With evGW0@r2SCAN, we obtain for KZn2InSe4 (space group I222) a calculated band-gap energy of 3.01 eV.
Calculations on InBaLiSb2 (space group No. 119) with MS2 yield a calculated band-gap energy of 0.15 eV.
With HSEsol, we obtain for AlZn2YSi (space group No. 44) a calculated band-gap energy of 0.00 eV.
Calculations on AgRb5O2Te (space group No. 123) with mBEEF yield a calculated band-gap energy of 1.61 eV.
Calculations on Ga2Si (space group No. 12) with LDA (VWN) yield a calculated band-gap energy of 0.00 eV.
With DFT-r2SCAN, we obtain for lithium triniobate (space group No. 8) (at 8 GPa) a calculated band-gap energy of 2.93 eV. In the lab, LiNb3O8 (P21/c) at ambient pressure shows a band gap of 3.71 eV (powder, diffuse reflectance).
Calculations on Ga2AuLa3 (space group No. 123) (-2.25% biaxial strain in the (001) plane, other dimensions held) with DFT-r2SCAN yield a calculated band-gap energy of 0.00 eV.
With LAK, we obtain for RhIr (space group No. 141) a calculated band-gap energy of 0.00 eV.
With evGW0@r2SCAN, we obtain for Ga2BP3 (space group No. 156) (-2.4% uniaxial strain along [0001]) a calculated band-gap energy of 1.73 eV.
With DFT-HSE06, we obtain for YLiTe2 (space group No. 141) a calculated band-gap energy of 1.56 eV.
With AK13, we obtain for Cd6Te5Se (space group No. 8) (+1.5% biaxial strain in the (010) plane) a calculated band-gap energy of 1.59 eV.
Calculations on CuLi2 (space group No. 139) (on the lattice of Ag2Cu) with DFT-r2SCAN yield a calculated band-gap energy of 0.00 eV.
Calculations on Hg2ZnRb3Cs3Te3 (space group No. 44) with DFT (LDA) yield a calculated band-gap energy of 1.72 eV.
With DFT-PBEsol, we obtain for Sn4CdSe4Te (space group No. 44) (on the lattice of CdZn4Se4Te) a calculated band-gap energy of 0.00 eV.
Calculations on CeSH (space group No. 194) with PBEsol+SOC yield a calculated band-gap energy of 0.00 eV.
With r2SCAN+SOC, we obtain for Sn2Pd2AuSb (space group No. 166) (on the lattice of AuIn2Sn2Sb) a calculated band-gap energy of 0.00 eV.
With DFT-HSE06, we obtain for Cu4LaBa (space group No. 191) (on the lattice of BaLaZn4) a calculated band-gap energy of 0.00 eV.
Calculations on GaCo2Ru (space group No. 225) (on the lattice of FeCo2Ga) with DFT-HSE06 yield a calculated band-gap energy of 0.00 eV.
Calculations on AgYSSe (space group No. 35) with r2SCANh yield a calculated band-gap energy of 1.92 eV.
Calculations on NbLaBa2O6 (space group No. 12) with HISS yield a calculated band-gap energy of 5.40 eV.
Calculations on AuMgKSe2 (space group No. 13) with DD-RSH-CAM yield a calculated band-gap energy of 3.73 eV.
Calculations on monoclinic zirconia (space group No. 14) (-1.2% uniaxial strain along [010]) with PBEsol0 yield a calculated band-gap energy of 5.97 eV. Experiment gives unstrained ZrO2 (P21/c) a band gap of 5.5 eV.
With DFT-HSE06, we obtain for Ti3NbC4 (space group No. 47) a calculated band-gap energy of 0.00 eV.
Calculations on Al3InP4 (space group No. 156) (+6.75% shear strain between [0001] and [1-100]) with HISS yield a calculated band-gap energy of 2.34 eV.
Calculations on VMoN2 (space group No. 174) with vdW-DF2 yield a calculated band-gap energy of 0.00 eV.
With LAK, we obtain for NiZnK4Se4 (space group No. 12) a calculated band-gap energy of 0.74 eV.
With HSE12, we obtain for Hg2Cd4Se4TeS (space group No. 8) a calculated band-gap energy of 0.96 eV.
Calculations on PbAlRe (space group No. 129) with DFT-HSE06 yield a calculated band-gap energy of 0.00 eV.
With SG4, we obtain for SrScSb (space group I4/mmm) a calculated band-gap energy of 0.00 eV.
With DFT-HSE06, we obtain for V2GaYO8 (space group No. 82) (on the lattice of YScV2O8) a calculated band-gap energy of 3.23 eV.
With RS-DDH, we obtain for PNO (space group No. 24) a calculated band-gap energy of 8.14 eV.
With DFT-PBEsol, we obtain for GaHf2N (space group No. 160) (at 2.5 GPa) a calculated band-gap energy of 0.00 eV.